DFT results

Task: estimate the DFT-r2SCAN result for LaRu2Si2 (I4/mmm, no. 139).
Answer: volume 17.9 Å^3/atom

Task: estimate the DFT-r2SCAN result for FeCoB2 (Pmc2_1, no. 26).
Answer: volume 7.8 Å^3/atom

Task: estimate the r2SCAN+U result for fingerite (Cu11V6O26).
Answer: volume 11.4 Å^3/atom
Experiment gives it a volume of 11.49 Å³/atom (diffraction).

Task: estimate the r2SCAN+rVV10 result for Pb3As2 (R-3m, no. 166) (spin polarization neglected).
Answer: volume 28.6 Å^3/atom

Task: estimate the DFT-r2SCAN result for Sr2NCl (R-3m).
Answer: volume 23.0 Å^3/atom
In the lab, it shows a volume of 22.81 Å³/atom (diffraction).

Task: estimate the DFT-r2SCAN result for double perovskite Ca2NiOsO6.
Answer: volume 11.2 Å^3/atom

Q: What does DFT-r2SCAN give for Pt2Te (P6_3/mmc, no. 194)?
A: The volume is 19.6 Å^3/atom.

Q: What does DFT-r2SCAN give for Hf2TiN3 (I4/mmm, no. 139)?
A: The volume is 11.0 Å^3/atom.

Task: estimate the DFT-r2SCAN result for LaLuSe2 (R-3m, no. 166).
Answer: volume 25.1 Å^3/atom

Task: estimate the DFT-r2SCAN result for YPtGa (Pnma, no. 62).
Answer: volume 19.4 Å^3/atom

Task: estimate the r2SCAN+rVV10 result for Rb3Te2S (P-62m, no. 189).
Answer: volume 42.1 Å^3/atom

Q: What does r2SCAN+rVV10 give for NaB3S5 (P1, no. 1)?
A: The volume is 18.6 Å^3/atom.